DFT results

## Ag1 Cu1 Ti4 [#123]
HSE06 results
remark: without LO-TO splitting
highest Γ-point phonon frequency: 311 cm-1

## PbTiO3 [P21/m]
r2SCAN results
remark: without LO-TO splitting
highest Γ-point phonon frequency: 803 cm-1
lab value: PbTiO3 (tetragonal perovskite, P4mm): highest zone-centre phonon 626.8 cm⁻¹ (ceramic, 300 K, unpolarised Raman)

## Co1 Mo2 [#140]
PET-OMat-S (machine-learned potential) results
remark: without LO-TO splitting
highest Γ-point phonon frequency: 341 cm-1

## YNbN2 [P63/mmc], +3% biaxial strain in the (0001) plane
HSE06 results
remark: without LO-TO splitting
highest Γ-point phonon frequency: 673 cm-1

## Ni1 Pt1 [#221]
EAM (force field) results
remark: without LO-TO splitting
highest Γ-point phonon frequency: 219 cm-1

## Ge2 La2 Ti1 Zr1 [#71]
PET-OMat-S (machine-learned potential) results
remark: without LO-TO splitting
highest Γ-point phonon frequency: 219 cm-1

## Hg1 K2 Se4 Sn1 [#121], +1.5% (001) biaxial strain
PBEsol results
remark: without LO-TO splitting
highest Γ-point phonon frequency: 231 cm-1

## Y3InO [Pm-3m]
PET-OMAD-S (machine-learned potential) results
remark: without LO-TO splitting
highest Γ-point phonon frequency: 424 cm-1

## In5GaSe3S3 [P3m1], +1.5% biaxial strain in the (0001) plane
rVV10 results
remark: without LO-TO splitting
highest Γ-point phonon frequency: 257 cm-1

## Al1 Ga4 Ni6 Tl1 [#139]
r2SCAN results
remark: without LO-TO splitting
highest Γ-point phonon frequency: 249 cm-1

## NiAs-type AlAs [P63/mmc], +1.2% biaxial strain in the (0001) plane
LDA results
remark: without LO-TO splitting
highest Γ-point phonon frequency: 406 cm-1
lab value: unstrained AlAs (zinc blende, F-43m): highest zone-centre phonon 363 cm⁻¹ (Raman)

## Fe1 Hf2 Mn3 [#166]
PBEsol results
remark: without LO-TO splitting
highest Γ-point phonon frequency: 341 cm-1

## O2 P2 Te1 [#139]
MACE-MPA-0 (machine-learned potential) results
remark: without LO-TO splitting
highest Γ-point phonon frequency: 380 cm-1

## In$_{2}$Te$_{5}$(I)
rVV10 results
remark: without LO-TO splitting
highest Γ-point phonon frequency: 186 cm-1

## Mg1 Mo1 N2 [#194]
PBEsol results
remark: without LO-TO splitting
highest Γ-point phonon frequency: 779 cm-1

## Cu3 Rb1 S1 Se1 [#156], cell parameters taken from CsCu$_{3}$SSe
PBEsol results
remark: without LO-TO splitting
highest Γ-point phonon frequency: 405 cm-1

## Al2 As1 O8 P1 [#65]
HSE06 results
remark: without LO-TO splitting
highest Γ-point phonon frequency: 912 cm-1

## Cs3 F1 H2 [#164]
PBEsol results
remark: without LO-TO splitting
highest Γ-point phonon frequency: 725 cm-1

## Ac1 Rb2 Te4 Y1 [#10]
SevenNet-l3i5 (machine-learned potential) results
remark: without LO-TO splitting
highest Γ-point phonon frequency: 136 cm-1

## Fe1 Mn1 Se2 [#115]
rVV10 results
remark: without LO-TO splitting
highest Γ-point phonon frequency: 315 cm-1

## Au1 In1 Mg1 [#216]
PBEsol results
remark: without LO-TO splitting
highest Γ-point phonon frequency: 210 cm-1

## As1 Be4 K4 P3 [#44]
PET-MAD-S 1.6 (machine-learned potential) results
remark: without LO-TO splitting
highest Γ-point phonon frequency: 628 cm-1

## Cl1 Li2 Rb1 Se1 [#107]
vdW-DF2 results
remark: without LO-TO splitting
highest Γ-point phonon frequency: 428 cm-1

## monoclinic BaCO$_{3}$, at 4 gigapascals
r2SCAN results
remark: without LO-TO splitting
highest Γ-point phonon frequency: 1459 cm-1
lab value: BaCO3 (Pnma) at ambient pressure: highest zone-centre phonon 1520 cm⁻¹ (unpolarised Raman)

## anatase (TiO$_{2}$), +2% (100) biaxial strain
PBEsol results
remark: without LO-TO splitting
highest Γ-point phonon frequency: 632 cm-1
lab value: unstrained TiO2 (anatase, I41/amd): highest zone-centre phonon 639 cm⁻¹ (powder, Raman)

## Co3N [P6322]
PET-OMat-S (machine-learned potential) results
remark: without LO-TO splitting
highest Γ-point phonon frequency: 549 cm-1

## YCo2SiAs [I4mm]
SevenNet-l3i5 (machine-learned potential) results
remark: without LO-TO splitting
highest Γ-point phonon frequency: 358 cm-1

## TiHf3B4 [Pmm2]
HSE06 results
remark: without LO-TO splitting
highest Γ-point phonon frequency: 678 cm-1

## Pb5 S4 Se1 [#160]
r2SCAN results
remark: without LO-TO splitting
highest Γ-point phonon frequency: 256 cm-1

## Mo3 Pd2 V3 [#155]
PET-OMat-S (machine-learned potential) results
remark: without LO-TO splitting
highest Γ-point phonon frequency: 256 cm-1

## Cd4 Se7 Zn3 [#160]
PBEsol results
remark: without LO-TO splitting
highest Γ-point phonon frequency: 232 cm-1

## Ag10InSn [C2/m]
PET-OMat-S (machine-learned potential) results
remark: without LO-TO splitting
highest Γ-point phonon frequency: 150 cm-1